DFT results

orthorhombic Li4Br2IClF4 (Amm2, No. 38) by r²SCAN+SOC => harmonic average of the effective mass of holes over crystal directions 1.106 m0
monoclinic BaSr2CaS4 (P2/m, No. 10) by HSE => calculated bandgap energy 3.29 eV
triclinic K6B2Sb3As (P1, No. 1) by PBEsol+D3(BJ) (remark: doubtful: it includes the strain energy of another functional's geometry) => E_f -0.16 eV atom⁻¹
trigonal KLiGeF6 (P312, No. 149) by r²SCAN (remark: without LO-TO splitting) => highest-frequency Γ mode without LO–TO splitting 614 cm-1
rhombohedral Mg6HgSe3Te4 (R3m, No. 160) by HSE => calculated bandgap energy 1.57 eV
orthorhombic scandium disilicide (Cmcm, No. 63) by MACE-MPA-0 (machine-learned potential) (remark: without LO-TO splitting) => highest-frequency Γ mode without LO–TO splitting 399 cm-1
monoclinic SrGe4O9 (C2, No. 5) by MACE-MPA-0 (machine-learned potential) => mean atomic volume 13.0 Å3/atom; vs observed: SrGe4O9 (P321): volume 12.60 Å³/atom (293 K, diffraction)
rhombohedral KZn2BO3Cl2 (R32, No. 155), (0001) in-plane biaxial strain of +1.5% by DFT-LDA (remark: without LO-TO splitting) => highest-frequency Γ mode without LO–TO splitting 1254 cm-1
orthorhombic Ga2TaAsO8 (Cmmm, No. 65), (010) in-plane biaxial strain of -1.2% by r²SCAN+D3(BJ)-ATM+SOC => strain energy 6.012 meV/atom, mean biaxial stress (tension positive) -8.111 GPa
hcp Ru (P63/mmc), +3% uniaxial strain along [11-20], other dimensions held by PET-OMAD-S (machine-learned potential) (remark: without LO-TO splitting) => highest-frequency Γ mode without LO–TO splitting 249 cm-1
Al2CO (P-4m2) by r²SCAN => cell length a 3.272 Å, cell length c 4.133 Å, mass density 3.075 g cm⁻³, mean distance to the closest neighbouring atom 1.924 Å, minimum first-shell distance around O 1.959 Å, first-shell O bond distance (max.) 1.959 Å; vs observed: Al2CO (wurtzite type, P63mc): density 3.09 g/cm³ (X-ray density, x-ray diffraction)
Sr2AlBiO6 (I4/m) by SCAN (remark: doubtful) => harmonic average of the effective mass of holes over crystal directions 1.240 m0
tetragonal Cd4SSe2Te (I-4, No. 82) by PET-OMat-S (machine-learned potential) => E_f -0.58 eV atom⁻¹
Ca2ScRuO6 (Fm-3m) by r²SCAN+SOC (remark: not the ground state) => magnetic moment 0.30 μB per atom
orthorhombic PtCuPSe2 (Cmc21, No. 36) by r²SCAN => mean atomic volume 18.5 Å3/atom
monoclinic ordered Cd0.25Zn0.75Se (Pm, No. 6) by vdW-DF2 => mean atomic volume 27.2 Å3/atom